When Sc2In2As3F3 [C2] is calculated with r²SCAN, the electron band mass is 0.22 m₀.
We ran r²SCAN on Cu4Se3 [I4_1/amd] and found that its enthalpy of formation is 0.0 eV atom⁻¹.
When Ag2AuSn4 [C2/m] is calculated with PET-OMat-S (machine-learned potential), the lowest Γ-point phonon frequency excluding acoustic modes (imaginary reported as negative) is 26.52 cm⁻¹.
We ran r²SCAN on Si13C [Imm2] (at 5 GPa) and found that its cell parameter a is 3.672 Å, its cell parameter along the b axis is 25.96 Å, its lattice constant c is 5.194 Å, its ρ_calc is 2.530 g/cc, its average distance from each atom to its closest neighbor is 2.195 Å and its shortest bond length from Si to its first coordination sphere is 1.908 Å.
When KRbCd2Co2Cl12 [C2] is calculated with PET-OMat-S (machine-learned potential), the enthalpy of formation is -1.3 eV atom⁻¹.
We ran r²SCAN+D3(BJ) on SbICl6 [P-42_1m] and found that its calculated direct band gap is 0.854 eV.
When AgGaSe2 [Ama2] is calculated with GGA-PBEsol, the enthalpy of formation is -0.3 eV atom⁻¹. Experiment gives AgGaSe2 (I-42d) a formation enthalpy of -239.4 kJ/mol (298 K, EMF).
When MoIr3 [P6_3/mmc] (-1% (0001) biaxial strain) is calculated with r²SCAN, the volume is 14 Å³ per atom. In the lab, unstrained MoIr3 (P63/mmc) shows a volume of 14.29 Å³/atom (diffraction).